MACE-MPA-0 (machine-learned potential) predicts that In4PAs2Sb [Pm] has a bulk modulus of 51 GPa. LDA predicts that Ge$_{2}$Mn$_{2}$Se$_{3}$Te [Pm] (-1.6% uniaxial strain along [100]) has a density of states within about 0.2 eV of the Fermi level of 0.354 states/eV per atom, a spin polarisation near the Fermi level of -10.92 % and a largest spin moment on one atom of 4.096 μB. PET-OMat-S (machine-learned potential) predicts that HgMnTe$_{2}$ [R3m] (remark: not the ground state) has a formation energy of -0.13 eV/atom. PBE+D3(BJ) gives AlGaO$_{3}$ [R32] (R32 order with 12% unlike pairs) (remark: doubtful: it includes the strain energy of another functional's geometry) a formation energy of -2.44 eV/atom. PBEsol gives Al$_{4}$GaInN$_{6}$ [P3m1] (at 10 GPa) a computed band gap of 1.51 eV. LDA predicts that Ge$_{2}$O$_{5}$V$_{2}$ [P$\bar{3}$m1] has a net magnetic moment of 0.26 μB/atom. LDA gives Ge$_{2}$TiZr [Pmma] (+4.5% shear strain between [010] and [001]) a density of states within about 0.2 eV of the Fermi level of 0.491 states/eV per atom. Experiment gives unstrained SnS2 (P-3m1) a smallest direct gap of 2.88 eV (optical measurement). GW (G0W0 from PBE) predicts that berndtite (stannic sulfide) [P$\bar{3}$m1] (+2% biaxial strain in the (0001) plane) has a computed smallest direct gap of 2.023 eV. vdW-DF-cx predicts that Ge3BiGaTe6 [R3m] (-1.2% biaxial strain in the (0001) plane) (remark: doubtful: the average over energy may be far from the value at the Fermi level itself, and can even change the other way) has a density of states within about 0.4 eV of the Fermi level of 0.346 states/eV per atom. r2SCAN predicts that In3GaSb3As [Amm2] has a volume of 32.0 Å³/atom. PBE gives Cl$_{3}$Cs$_{2}$I$_{3}$Pb$_{2}$ [Pmm2] (at 1.5 GPa) a hole mass (harmonic mean over directions) of 0.238 m_e. r2SCAN gives HfMg$_{2}$O$_{6}$Zr [P4/mmm] (remark: doubtful) a hole mass (harmonic mean over directions) of 1.597 m_e. LDA predicts that S$_{3}$SeSnW [Pm] has a density of states within about 0.4 eV of the Fermi level of 0.352 states/eV per atom. TPSS predicts that Co$_{4}$GeSi$_{3}$ [R3] (remark: doubtful: it includes the strain energy of another functional's geometry) has a formation energy of -0.56 eV/atom. PBE gives Pt3Ge2 [Cmcm] (+1.2% uniaxial strain along [010]) a density of states within about 0.2 eV of the Fermi level of 0.395 states/eV per atom. revPBE predicts that K2TaNbO6 [P4mm] (+2% biaxial strain in the (001) plane, other dimensions held) has a mean electron effective mass of 0.44 m_e.